crystal, space group, method, shear modulus [GPa], Young's modulus [GPa], measured
TmAgSe2, P-3m1, r2SCAN meta-GGA, 19, 52, -
AcTe2S, Cmcm, r2SCAN+rVV10, 27, 67, -
CdZn3Ni4Pd2Pt2O16, C2, r2SCAN+U, 55, 151, -
SnGeS2, P21/c, r2SCAN+rVV10, 22, 54, -
Mg3Ti4N7, R3, r2SCAN meta-GGA, 182, 432, -
Ti2Mo2C3, R-3m, r2SCAN meta-GGA, 141, 361, -
zirconium dibromide, R-3m, r2SCAN+rVV10, 22, 55, -
LiPdBe4, F-43m, r2SCAN meta-GGA, 81, 198, -
Ru3Os6Ga3Al3GeSi8, P-1, DFT (PBEsol), 115, 291, -
La4Al3, I4/mmm, r2SCAN meta-GGA, 25, 61, -
PdAu4Be5, P4/mmm, r2SCAN meta-GGA, 50, 137, -
Si2C5, Pna21, DFT (PBEsol), 12, 29, -
SnPo, Fm-3m, r2SCAN+rVV10, 29, 73, -
Sr3NdO4, Pm-3m, r2SCAN+rVV10, 68, 170, -
Y3In3Sb2O14, C2/m, r2SCAN meta-GGA, 91, 233, -
LiFe2CrRh2O8, P43212, r2SCAN+U, 65, 176, -
NaGe3N4, Aea2, r2SCAN+rVV10, 80, 202, -
Nb3Be2Ga2Si2, Immm, r2SCAN meta-GGA, 117, 283, -
CaMnGe, Pnma, r2SCAN meta-GGA, 46, 109, -
AlGe2P, Pmm2, r2SCAN meta-GGA, 53, 131, -
GeSiAs, R-3m, r2SCAN+D4, 30, 72, -
ScZr4C4O, I4/m, r2SCAN meta-GGA, 169, 402, -
MgTiIrO6, P42nm, r2SCAN+U, 80, 210, -
FeSeS, Pbca, r2SCAN+rVV10, 120, 281, -
pentatitanium trisilicide, I4/mcm, r2SCAN meta-GGA, 82, 209, "Ti5Si3 (P63/mcm): shear modulus 96 GPa (single crystal, Hill average of elastic constants measured by resonance), Young's modulus 235 GPa (polycrystal, nanoindentation at 50 mN)"
PbSnGeTe3, Cm, r2SCAN+rVV10, 17, 44, -
TiV2C3, P-3m1, r2SCAN meta-GGA, 218, 527, -
Ag6Sn7Ge3P12, R3, r2SCAN meta-GGA, 33, 84, -
W5Si3-type Cr5Si3, -, r2SCAN meta-GGA, 124, 287, -
TiCu3, P4/nmm, r2SCAN meta-GGA, 53, 141, -
Si3As4, I-42m, r2SCAN+rVV10, 45, 109, -
Cd2TeO5, Cmcm, r2SCAN meta-GGA, 23, 64, -